Computed values

YLuAl2O6 in P-3m1, +1% biaxial strain in the (10-10) plane | mBJ | theoretical minimum direct energy gap 5.768 eV
ZrS2 in I4_1/amd, #141 | GGA-PBE | theoretical minimum direct energy gap 0.871 eV
ordered Hf0.5Ti0.5O2 in P6_3, #173 | HSE06 | theoretical minimum direct energy gap 5.769 eV
CdHgSnSe4 in I-4, #82 | GGA-PBE | theoretical minimum direct energy gap 0.467 eV
cubic Sc2O3 in Ia-3, #206 | PBE0 | theoretical minimum direct energy gap 6.480 eV; vs experiment: band gap = 6.0 eV (cubic)
TlAlPAs in Pmm2, #25, at 1 GPa | HSE06 | theoretical minimum direct energy gap 0.578 eV
tetragonal AgGaS2, at 4 GPa | LDA | theoretical minimum direct energy gap 1.270 eV; vs experiment: AgGaS2 (I-42d) at ambient pressure: band gap = 2.7 eV
anatase-type ZrO2 | GW (G₀W₀@PBE) | theoretical minimum direct energy gap 5.959 eV; vs experiment: ZrO2 (monoclinic, P21/c): smallest direct gap = 5.3 eV (electron energy loss spectroscopy)
Ge2Bi2Te5 in Cm, #8, under uniaxial strain of +0.75% in the [100] direction | HSE06@PBE | theoretical minimum direct energy gap 0.597 eV
Cs2AgInCl6 double perovskite in Fm-3m | GGA-PBEsol | theoretical minimum direct energy gap 0.784 eV
W4S7Se in P3m1, -1% uniaxial strain along [11-20] | HSE06@PBE | theoretical minimum direct energy gap 1.905 eV
rutile GeO2 in P4_2/mnm, #136 | GGA-PBE | theoretical minimum direct energy gap 1.200 eV; vs experiment: band gap = 4.68 eV (rutile, 10 K, optical absorption)
Rb2PtC2 in P-3m1, #164, at the lattice parameters of K2PtC2 | r²SCAN | theoretical minimum direct energy gap 1.374 eV
MgZn2O3 in C2/m, +1.6% uniaxial strain along [100] | LDA | theoretical minimum direct energy gap 1.686 eV; vs experiment: MgZn2O3 (alloy, P63mc): band gap = 3.99 eV (film, optical transmission)
ordered Sc0.25In0.25Al0.5N in P2/m, #10, sheared by +3.6% between the [001] and [010] axes | GGA-PBEsol | theoretical minimum direct energy gap 1.833 eV
InGa2BN4 in Cm, #8, at 5 GPa | HSE06@PBE | theoretical minimum direct energy gap 2.366 eV
ordered Cd0.5Zn0.5S in R3m, #160, at the lattice parameters of CdZnSe2 | HSE06@PBE | theoretical minimum direct energy gap 1.805 eV
SrAl2TiO6 in P4/mmm, on the lattice of SrAl2HfO6 | HSE06 | theoretical minimum direct energy gap 1.782 eV
SrI2 in Pnma, #62, under uniaxial strain of +1.5% in the [100] direction | PBEsol+D3(BJ) | theoretical minimum direct energy gap 3.645 eV
wurtzite AlAs in P6_3mc, #186 | HSE06 | theoretical minimum direct energy gap 2.532 eV; vs experiment: AlAs (zincblende, F-43m): smallest direct gap = 3.14 eV (300 K, transmission)
ordered Mo0.25W0.75Se1.5Te0.5, nanosheet, +1% in-plane uniaxial strain perpendicular to the shortest lattice vector | HSE06@PBE | theoretical minimum direct energy gap 1.846 eV
BiSb3SeTe5 in R3m, +0.75% shear strain between [100] and [010] | PBE+D3(BJ) (remark: doubtful: the gap is so narrow that the bands may be crossed or inverted) | theoretical minimum direct energy gap 0.091 eV
Li2AsPS6 in Cm, #8, (100) in-plane biaxial strain of +3% | GGA-PBE | theoretical minimum direct energy gap 1.675 eV
TiSiC2 in P3m1 | GW (G₀W₀@PBE) | theoretical minimum direct energy gap 1.755 eV